formula	space group	case	observed	method	remark	result
SrCaHf₂O₆	Imm2	-	-	HSE03+SOC	-	calculated energy band gap 5.45 eV
CuIn₃Sb₂Te₂	P4̄m2	-	-	HISS	-	calculated energy band gap 0.91 eV
CsKBrI	R3m	-1% uniaxial strain along [0001]	-	GGA-PBEsol	without LO-TO splitting	top zone-centre optical mode 111 1/cm
BaAu2Sn2	I4/mmm	-	-	GGA-PBEsol	without LO-TO splitting	top zone-centre optical mode 143 1/cm
Ti₄AuAsO₂	P6̄m2	-	-	MACE-MPA-0 (machine-learned potential)	doubtful: it relaxed to a cell whose proportions differ from the given one's by over 8%	bulk modulus B 158 GPa
ordered TlI₀.₅Cl₀.₅	Amm2	-1% biaxial strain in the (001) plane	-	LDA	without LO-TO splitting	top zone-centre optical mode 106 1/cm
Sr2WO5	C2/c	+2.4% biaxial strain in the (001) plane, other dimensions held	-	r²SCAN	-	highest Γ-point phonon frequency of the simulation cell 914.0 1/cm; strain energy per atom 8.646 meV/atom; mean in-plane stress σ∥ (positive = tensile) 3.443 GPa
Li4CdN2	R-3m	-	-	GGA-PBEsol	-	V/N 10.9 Å^3/atom
Ga₂AlSb₃	Pmm2	-	-	GGA-PBEsol	without LO-TO splitting	top zone-centre optical mode 321 1/cm
Ba₂SrCl₆	P6̄2m	-	-	GGA-PBEsol	without LO-TO splitting	top zone-centre optical mode 228 1/cm
CsRb₂MnO₄	I4̄	-	-	r²SCAN+rVV10	doubtful	mh* (harmonic average over directions) 5.796 m_e
Mg₂SnGe₂O₈	C2/m	-	-	HSE	doubtful: it includes the strain energy of another functional's geometry	energy of mixing ΔE_mix (reference states: Mg₂Ge₃O₈ and Mg₂Sn₃O₈, both in space group C2/m) 23.78 meV/atom
beta-wolfram	-	+1% uniaxial strain along [110]	unstrained W (Pm-3n): volume = 16.42 Å³/atom (diffraction)	GFN1-xTB (tight binding)	-	V/N 17.7 Å^3/atom
Co3Cu	P4/mmm	-	-	SevenNet-l3i5 (machine-learned potential)	-	Voigt–Reuss–Hill shear modulus 59.70 GPa; isotropic Young's modulus in the Voigt–Reuss–Hill (VRH) scheme 159.0 GPa; elastic stiffness coefficient c11 304.4 GPa; elastic stiffness coefficient c12 32.06 GPa; elastic stiffness coefficient c13 128.8 GPa; elastic stiffness coefficient c33 230.3 GPa
Pt₂CoAl₃	P4/mmm	+1.5% uniaxial strain along [110], other dimensions held	-	HISS	-	calculated energy band gap 0.00 eV
NaKCd₂As₂	P4mm	-	-	PET-OMAD-S (machine-learned potential)	-	bulk modulus B 28 GPa